crystal, symmetry, method, result, measured
KLiTcF6, P-31c, DFT-HSE06, calculated least direct gap 5.86 eV, -
Na2CaV4O12, P4/nbm, DFT-r2SCAN, calculated least direct gap 3.25 eV, "optical gap = 2.92 eV (at an unstated temperature, on a polycrystal)"
MnPS3, P21/c, DFT-HSE06, calculated least direct gap 3.40 eV, "MnPS3 (monoclinic, C2/m): band gap = 3.0 eV"
α-CsB5O8, -, DFT-HSE06, calculated least direct gap 7.81 eV; calculated band gap with spin-orbit coupling 7.81 eV, -